Formula, Space group, Case, Functional, Remark, Result, experimental value
zircon-type VLuO4, I4_1/amd, "substitutional La on the Lu site, 1 in every 6 substituted", DD-RSH-CAM, -, calculated widest gap near the Fermi level 6.022 eV; calculated gap between filled and empty levels 6.022 eV, undoped VLuO4 (I41/amd): band gap = 3.87 eV (luminescence excitation spectra)
RuCu3Al8, Pm-3m, -, r2SCAN meta-GGA, -, lattice constant a 5.775 Å, -
Mn2B, Fddd, -, r2SCAN meta-GGA, -, lattice constant a 4.100 Å; lattice constant b 7.077 Å; lattice constant c 14.16 Å; density 7.802 g/cm³; mean distance to the nearest neighbour 2.105 Å; shortest distance between two atoms 2.045 Å, "density = 7.19 g/cm³ (orthorhombic, FeCrB type, single crystal, X-ray diffraction)"
Mo5S7SeTe2, Cm, -, r²SCAN+D3(BJ), -, mean electron mass 0.69 electron masses, -
MnPtSe4, C2/m, "sheet, 2 layers", HSE06 hybrid DFT, not the ground state, calculated band gap 0.00 eV, -
CdCuCsSe2, Cmme, -, DFT (PBEsol), -, mean electronic relative permittivity 5.766; long-wavelength refractive index (mean over directions) 2.401, -
Pb3O4, P42/mbc, "Sr substituting for Pb (6-fold site), 1 in 12", HSE06 hybrid DFT, "doubtful: the moment doesn't fit the electron count, so bands are partly filled on this k-mesh", calculated widest gap near the Fermi level 1.624 eV; calculated gap between filled and empty levels 0.000 eV; net spin moment of the cell 0.763 μB; largest spin moment on one atom 0.050 μB, "undoped Pb3O4 (P42/mbc): band gap = 2.1 eV (powder, optical)"
WO3, P-42_1m, "substitutional Zn on the W site, 1 in every 8 substituted", optB88-vdW, doubtful, calculated widest gap near the Fermi level 1.621 eV, undoped WO3 (phase not stated): band gap = 2.8 eV (orthorhombic)
GeSi6C6Sn, Cm, "neutral C vacancy (site 4 of 6), 28-atom cell, chemical potentials of the pure elements", DFT (PBEsol), -, defect formation energy 3.51 eV, -
Cd6SSe2Te3, P-4m2, "neutral Se vacancy, 24-atom cell, chemical potentials of the pure elements", DFT (PBEsol), -, defect formation energy 2.40 eV, -
LuCsTe2, P6_3/mmc, -, MS1, doubtful: it includes the strain energy of another functional's geometry, energy of formation -1.39 eV per atom, -
Ni2CuAl, I-4m2, -, EAM (force field), -, bulk modulus 78 GPa, -
GdF3, Pnma, "(100) surface, 9.8 Å film", HSE06 hybrid DFT, -, ionization potential 8.94 eV, -
NiIrY2, Amm2, -, r²SCAN+rVV10, -, energy of formation -0.64 eV per atom, -
FrZnI3, Cmc21, "(010) surface, 7.4 Å film", r2SCAN meta-GGA, -, electron affinity 2.32 eV, -
Y6C3Br4Cl2, P-1, -, rev-vdW-DF2, -, volume 23.0 Å³ per atom, -
NbZr2Hf2N5, I4mm, -, HSE03, -, calculated band gap 0.00 eV, -
RbNaTa2O6, P4/mmm, "neutral O vacancy (2-fold site), 30-atom cell, from the pure elements", SevenNet-0 (machine-learned potential), -, defect formation energy 5.66 eV, -
CrInS3, -, freestanding sheet, DFT-LDA, -, electron affinity 5.22 eV, -
Co2NiAg, P4mm, "(110) surface, 7.3 Å film", GAM, -, density of states within about 0.2 eV of the Fermi level 1.016 states/eV per atom; spin polarisation near the Fermi level -75.22 %; largest spin moment on one atom 1.905 μB, -
orthorhombic TiCaO3, -, "substitutional Mg on the Ca site, 1 in every 8 substituted", r2SCAN meta-GGA, -, substitution energy 1.86 eV, -
ZnCsBr3(110) surface, C2/m, 7.7 Å thick film, DFT (PBEsol), -, electron affinity 2.42 eV, -
AlFeGe, P4_2/mmc, "substitutional Ga on the Al site, Ga doping level: 25%", r2SCAN meta-GGA, -, lattice constant a 4.017 Å; lattice constant c 5.371 Å; mean distance from the doped site to its 10 nearest neighbours 2.640 Å; change in volume per atom 0.185 %, -
InZr2S4, P2/m, "neutral interstitial In, periodic cell with 28 atoms", vdW-DF-cx, -, density of states within about 0.4 eV of the Fermi level 0.357 states/eV per atom, -